{"formula": "Na2BeSnS4", "sg": "I-4, No. 82", "xc": "r2SCAN", "volume [Å³/atom]": 22.5}
{"formula": "EuGaSn", "sg": "P63/mmc, No. 194", "xc": "r2SCAN", "formation energy [eV/atom]": -0.67}
{"formula": "magnesium hexafluorozirconate (MgZrF6)", "sg": "P42/m, No. 84", "xc": "r2SCAN", "density [g/cm³]": 4.29, "cohesive energy [eV/atom]": 5.52}
{"formula": "Li2BaMg2Te4", "sg": "C222", "xc": "PBEsol", "formation energy [eV/atom]": -1.05}
{"formula": "NiZrCl6", "sg": "Pnn2, No. 34", "xc": "r2SCAN+U", "largest atomic moment [μB]": 1.69, "magnetisation [T]": 0.00, "lead of parallel spins over the best other order [meV per magnetic atom]": -1}
{"formula": "Sr2C3ON4(CO3)", "sg": "P1, No. 1", "xc": "r2SCAN+rVV10", "volume [Å³/atom]": 12.0}
{"formula": "VMnSi4", "sg": "P4/mmm, No. 123", "xc": "PBE", "volume [Å³/atom]": 12.2}
{"formula": "NiSc4BN4", "sg": "P4/nmm, No. 129", "xc": "r2SCAN", "shear modulus [GPa]": 146, "Young's modulus [GPa]": 356}
{"formula": "KFeCl4", "sg": "C2", "xc": "r2SCAN+U+rVV10", "formation energy [eV/atom]": -1.46}
{"formula": "TaVRu2", "sg": "P4/mmm", "xc": "PBE", "net magnetic moment [μB/atom]": 0.36}
{"formula": "SrMgH4", "sg": "Cmc21, No. 36", "xc": "r2SCAN", "formation energy [eV/atom]": -0.49}
{"formula": "YbFe4Ge2", "sg": "P42/mnm, No. 136", "xc": "the Hubbard-I limit (on PBEsol, with multiplets scaled to measurement)", "f ion's valence in the Hubbard-I limit": 3, "energy to bring an electron from the filled bands into the f shell, in the Hubbard-I limit [eV]": 0.6}
{"formula": "U3Pt7", "sg": "I4/mmm, No. 139", "xc": "r2SCAN", "volume [Å³/atom]": 19.0}
{"formula": "Cr3O8", "sg": "P21/c, No. 14", "xc": "r2SCAN+U", "density [g/cm³]": 3.07, "energy above competing phases [meV/atom]": 54}
{"formula": "rutile germania", "xc": "HSE06", "theoretical least direct gap [eV]": 3.82, "density [g/cm³]": 6.25, "energy above competing phases [meV/atom]": -457, "measured": "band gap 4.68 eV (rutile), density 6.239 g/cm³ (tetragonal, 298 K)"}
{"formula": "ZrAu2Zn", "sg": "Fm-3m, No. 225", "xc": "PBE", "bulk modulus [GPa]": 132}
{"formula": "NaAgHg2F6", "sg": "R3, No. 146", "xc": "r2SCAN+rVV10", "net magnetic moment [μB/atom]": 0.00}
{"formula": "Zn3Al2Se6", "sg": "R3, No. 146", "xc": "r2SCAN", "bulk modulus [GPa]": 46}
{"formula": "ZrGa3Al", "sg": "P4/mmm, No. 123", "xc": "PBE", "shear modulus [GPa]": 44, "Young's modulus [GPa]": 113}
{"formula": "LiCaC2N", "sg": "Pnma", "xc": "r2SCAN+rVV10", "density [g/cm³]": 2.25, "cohesive energy [eV/atom]": 5.36}
{"formula": "SrCdO2", "sg": "R-3m, No. 166", "xc": "an optimally tuned hybrid (PBE-based, with a spin-orbit correction)", "theoretical excess of the least direct gap over the band gap, by the optimally tuned hybrid [eV]": 0.47}
{"formula": "lithium calcium germanate (Li2CaGeO4)", "sg": "I-42m, No. 121", "xc": "r2SCAN", "volume [Å³/atom]": 10.8, "measured": "volume 10.89 Å³/atom (diffraction)"}
{"formula": "SiB3O6", "sg": "P-6", "xc": "HSE06", "theoretical least direct gap [eV]": 7.79}
{"formula": "beta-cesium lead triiodide", "xc": "r2SCAN+rVV10", "density [g/cm³]": 5.01, "energy above competing phases [meV/atom]": 37, "cohesive energy [eV/atom]": 2.81}